Computed values

KInF3 (Fm-3m) by DFT (r2SCAN) -> formation energy from the elements -2.64 eV per atom
ZnSnBr4 (P-421c) by r2SCAN+rVV10 -> formation energy from the elements -0.85 eV per atom
tetragonal GaSnPN4 (I-4) by DFT (r2SCAN) -> formation energy from the elements -0.36 eV per atom
KTl3CrF5 (R-3m) by r2SCAN+U -> formation energy from the elements -1.80 eV per atom
Mn2TiVO6 (Pc) by DFT (r2SCAN) -> formation energy from the elements -2.56 eV per atom
tetragonal Sr2MgGe2O7 (P-42_1m) by PBE0 -> formation energy from the elements -2.49 eV per atom
Li7LaGe2 (R-3m) by r2SCAN+rVV10 -> formation energy from the elements -0.37 eV per atom
tetragonal CuZn2AlS4 (I-4) by DFT (PBE) -> formation energy from the elements -0.82 eV per atom
hexagonal NpOF2 (P6_3mc) by r2SCAN+rVV10 -> formation energy from the elements -3.86 eV per atom
monoclinic Cs4Li2In2Pb7 (C2) by DFT (r2SCAN) -> formation energy from the elements -0.33 eV per atom
Na3VF6 (P21/c) by r2SCAN+U -> formation energy from the elements -3.13 eV per atom
monoclinic lithium bicarbonate (Cc) by hybrid DFT (HSE06) -> formation energy from the elements -1.57 eV per atom
monoclinic Ca2SbTeI5 (C2/m) by r2SCAN+rVV10 -> formation energy from the elements -1.31 eV per atom
trigonal KFe3TiO7 (P312) by r2SCAN+U -> formation energy from the elements -2.15 eV per atom
tetragonal Sr2Ca3Al3 (I4cm) by DFT (r2SCAN) -> formation energy from the elements -0.18 eV per atom
12R-K2LiAlF6 by DFT (r2SCAN) -> formation energy from the elements -3.49 eV per atom
HfRhSn (P-62c) by DFT (PBE) -> formation energy from the elements -0.71 eV per atom
hexagonal V2CrB6 (P6/mmm) by DFT (r2SCAN) -> formation energy from the elements -0.63 eV per atom
tetragonal LaMoSbO6 (P-42_1m) by r2SCAN+D4 -> formation energy from the elements -2.46 eV per atom
orthorhombic CaSiB3 (Cmmm) by DFT (r2SCAN) -> formation energy from the elements -0.44 eV per atom
cubic KIr4O8 (F-43m) by DFT (PBEsol) -> formation energy from the elements -0.71 eV per atom
Ta9Si4B (Fmmm) by DFT (r2SCAN) -> formation energy from the elements -0.64 eV per atom
tetragonal CeEuN2 (P4/mmm) by DFT (r2SCAN) -> formation energy from the elements -1.47 eV per atom
cubic LiMgPdBi (F-43m) by DFT (r2SCAN) -> formation energy from the elements -0.47 eV per atom
vacancy-ordered double perovskite cesium hexabromoplatinate by HSEsol -> formation energy from the elements -1.20 eV per atom
fergusonite yttrium tantalate (C2/c) by hybrid DFT (HSE06) -> formation energy from the elements -3.39 eV per atom [experimental value: formation enthalpy -2067 kJ/mol (powder, 298 K, oxide melt solution calorimetry)]
LiNbO3-type lead nickelate by r2SCAN+U+rVV10 -> formation energy from the elements -1.15 eV per atom
orthorhombic lutetium oxychloride (Pmmn) by optB86b-vdW -> formation energy from the elements -3.20 eV per atom [experimental value: LuOCl (R-3m): formation enthalpy -976.9 kJ/mol, or -3.375 eV/atom (powder, average of published experimental values)]
triclinic LuHf2TaO8 (P1) by DFT (r2SCAN) -> formation energy from the elements -3.63 eV per atom
hexagonal Gd6OsBi2 (P-62m) by r2SCAN+rVV10 -> formation energy from the elements -0.64 eV per atom
TmCuS2 (Pnma) by r2SCANh -> formation energy from the elements -1.66 eV per atom
orthorhombic ThTe2Se (Cmcm) by HSEsol -> formation energy from the elements -1.23 eV per atom